Simulation summary

When CrPt in Pmma (-2% biaxial strain in the (001) plane) is calculated with GGA-PBEsol, the mean density of states in a window of roughly ±0.4 eV centred on E$_{F}$ is 0.807 states/eV per atom, the highest spin magnetic moment among all atomic sites is 1.248 μB, the strain energy is 17.77 meV/atom and the half-trace of the in-plane stress tensor (compression negative) is -11.19 GPa. Measurements on unstrained CrPt (P4/mmm) find an ordered moment of 2.24 μB (for Cr, neutron diffraction). We ran r2SCAN+rVV10 on PbSnTe$_{2}$ in Amm2 and found that its ΔE$_{f}$ is -0.35 eV per atom. When VSn in P6/mmm (-2% biaxial strain in the (10-10) plane) is calculated with GGA-PBEsol, the volume per atom is 18.8 Å^3/atom. When BaLiPt in P4/nmm is calculated with SOGGA (remark: doubtful), the mean density of states in a window of roughly ±0.2 eV centred on E$_{F}$ is 0.474 states/eV per atom. We ran PET-OMAD-S (machine-learned potential) on Rh10HfGe5 in Pm and found that its ΔE$_{f}$ is -0.62 eV per atom. We ran vdW-DF2 on TlH2N in P21/m and found that its computed E$_{gap}$ is 0.76 eV. When MoCu in R$\bar{3}$m is calculated with HISS (remark: doubtful: it includes the strain energy of another functional's geometry), the relative total energy (Pmma phase taken as zero) is 132.2 meV/atom. We ran SevenNet-l3i5 (machine-learned potential) on Hf$_{3}$Ga$_{2}$ in P4/mbm and found that its bulk modulus K is 128 GPa.